We ran DFT (r2SCAN) on TaNbRu3 (space group Cmcm) and found that its cell volume per atom is 16 Å3/atom.
When TiPt7 (space group I4/mmm, #139) (+1% isotropic strain within the (001) plane) is calculated with DFT (r2SCAN), the cell volume per atom is 15 Å3/atom.
When NpRh2Si2 (space group I4/mmm) is calculated with DFT (r2SCAN), the cell volume per atom is 17 Å3/atom.
When CaAuP (space group P-6m2, #187) is calculated with DFT (PBEsol), the cell volume per atom is 20 Å3/atom. As measured, CaAuP (P63/mmc) has a volume of 20.47 Å³/atom (diffraction).
When TiGeO4 (space group I-4, #82) (+1.5% isotropic strain within the (001) plane) is calculated with DFT (PBEsol), the cell volume per atom is 22 Å3/atom.
When Ag3Al5 (space group Cm, #8) (-1% isotropic strain within the (001) plane) is calculated with PET-MAD-S 1.6 (machine-learned potential), the cell volume per atom is 16 Å3/atom.
We ran DFT (r2SCAN) on Co5CuIn6 (space group Cmmm, #65) (remark: doubtful) and found that its cell volume per atom is 15 Å3/atom.
When C6H9N3S2 (space group P21, #4) (under 0.5 GPa) is calculated with PET-MAD-S 1.6+D3(BJ) (machine-learned potential), the cell volume per atom is 11 Å3/atom.
We ran DFT (PBEsol) on Zr3Ni4 (space group I4/mmm) and found that its cell volume per atom is 15 Å3/atom.
When HfPd2In (space group P4/mmm) (+0.8% biaxial strain in the (001) plane) is calculated with DFT-LDA, the cell volume per atom is 17 Å3/atom.
When SmTi2FeN (space group P4/mmm, #123) (under 3 GPa) is calculated with MACE-MPA-0 (machine-learned potential), the cell volume per atom is 16 Å3/atom.
When ZnSiP2 (space group Pna21, #33) (under uniaxial strain of +1.5% in the [100] direction) is calculated with MACE-MPA-0 (machine-learned potential), the cell volume per atom is 20 Å3/atom.
We ran HISS on NbCu7 (space group Fm-3m, #225) (remark: doubtful) and found that its cell volume per atom is 13 Å3/atom.
When Mg3Y4Co2 (space group P2/m, #10) (under uniaxial strain of -0.75% in the [100] direction) is calculated with DFT (PBEsol), the cell volume per atom is 23 Å3/atom.
We ran DFT (r2SCAN) on CaOF (space group C2/m, #12) (+1.2% isotropic strain within the (001) plane) and found that its cell volume per atom is 13 Å3/atom.
When MnPtCoAl (space group F-43m, #216) is calculated with r2SCAN+rVV10, the cell volume per atom is 13 Å3/atom.